Computed values

* Ga8As7P (space group F-43m): r2SCAN meta-GGA average volume per atom 22.4 Å^3/atom
* CdAl4As4S (space group R3m): r2SCAN meta-GGA calculated density 3.94 g/cc, energy relative to competing phases -11 meV atom⁻¹, cohesion energy 3.66 eV per atom
* CsOs12Si10Sb2 (space group P4/mmm): r2SCAN meta-GGA E_f -0.28 eV per atom
* MoB2O6 (space group Pmn21): r2SCAN+U average volume per atom 12.0 Å^3/atom
* WMoSe2S2 (space group Pmma): HSE06 hybrid DFT calculated Eg 1.32 eV [observed: WMoSe2S2 (alloy, P63/mmc): optical gap 1.74 eV (nanostructure, UV-Vis absorbance)]
* Sc9Ti2Ta2C11 (space group P-1): r2SCAN meta-GGA calculated density 5.17 g/cc, N(EF) 0.244 per eV per atom
* (0 1 -4) K2PbSnIBrCl4 surface (space group P-1): r2SCAN+rVV10 surface formation energy 0.22 J/m^2
* NiAs-type MgSe (space group P63/mmc): an optimally tuned hybrid with spin-orbit coupling calculated Eg 3.88 eV [observed: MgSe (zincblende, F-43m): band gap 4.0 eV]
* (10-10) Lu2HfCO2 surface (space group P63/mmc): r2SCAN meta-GGA work function Φ 3.01 eV
* Mg2TaRu (space group P4/nmm): r2SCAN meta-GGA area-averaged γ of the equilibrium crystal shape (ECS) 1.24 J/m^2, largest {hkl} Wulff area fraction 51 %, Wulff shape flatness 2.22, elongation of the equilibrium crystal shape 1, degree of sphericity of the equilibrium crystal habit 0.81, energy of formation of a 5 nm nanocrystal -0.055 eV per atom
* SrCa2AlO4F (space group I4/mcm): r2SCAN meta-GGA E_f -3.43 eV per atom
* HgCd3Te4 (space group I-42m), neutral Te vacancy (V_Te): r2SCAN+rVV10 change in total cell magnetization due to one vacancy 0.00 μB
* KY2CuSe4 (space group Cmcm), (131) surface: r2SCAN+rVV10 surface formation energy 0.67 J/m^2
* Fe3Ni20B6 (space group Fm-3m): r2SCAN meta-GGA E_f -0.23 eV per atom
* ZrPtGe (space group P-62m): r2SCAN meta-GGA E_f -1.02 eV per atom
* MgBe4Al2Ge2N8 (space group P2/c): r2SCAN meta-GGA calculated density 3.85 g/cc, cohesion energy 5.10 eV per atom
* PbLa2Se4 (space group I-42d), neutral Se vacancy (V_Se), Se-rich: r2SCAN+rVV10 formation enthalpy 3.56 eV
* (3 3 1) pyrochlore lutetium dititanate surface: r2SCAN meta-GGA surface formation energy 1.23 J/m^2
* Nb4C2N (space group I4/mmm), (100) surface: the study of adsorption in HSE06+D4 (starting from r2SCAN's structures) E_ads(N) from HSE06+D4 -3.11 eV
* Ge7Si3O20 (space group Cmmm): HSE06 hybrid DFT calculated Eg 4.60 eV
* (0 0 1) BeCdZn2P8 surface (space group C2): r2SCAN+rVV10 semilocal IP 4.56 eV, electron affinity (semilocal DFT) 3.22 eV
* Cs8Mo3O12(AsO4) (space group P1): r2SCAN+U G 9 GPa, tensile modulus 24 GPa
* Sc13Hf15N29 (space group Cm): r2SCAN+rVV10 E_f -2.16 eV per atom
* Sc2Pd6B (space group R-3m): r2SCAN meta-GGA magnetization M 0.00 Bohr magnetons per atom
* Hf4ZrN4 (space group I4/m): r2SCAN meta-GGA average volume per atom 13.0 Å^3/atom
* (0 0 1) Cu2NiSiTe4 surface (space group I-42m): r2SCAN meta-GGA work function Φ 4.88 eV
* TaNbS (space group P4/nmm): r2SCAN meta-GGA average volume per atom 17.3 Å^3/atom
* Ti4ReN5 (space group I4/m), neutral N vacancy (V_N), N-rich: r2SCAN meta-GGA formation enthalpy -0.31 eV
* Cu2MgHfO4 (space group Pnnm): r2SCAN meta-GGA G 49 GPa, tensile modulus 130 GPa
* Sr23LaBiTe7O48 (space group P-1): r2SCANh calculated density 5.60 g/cc, energy relative to competing phases 10 meV atom⁻¹
* Zr2SiSe (space group Cmcm): r2SCAN meta-GGA calculated density 6.31 g/cc, energy relative to competing phases 42 meV atom⁻¹, cohesion energy 5.87 eV per atom, N(EF) 0.44 per eV per atom
* Ba3CaMg2Sn3 (space group P4/nmm): r2SCAN meta-GGA average volume per atom 35.1 Å^3/atom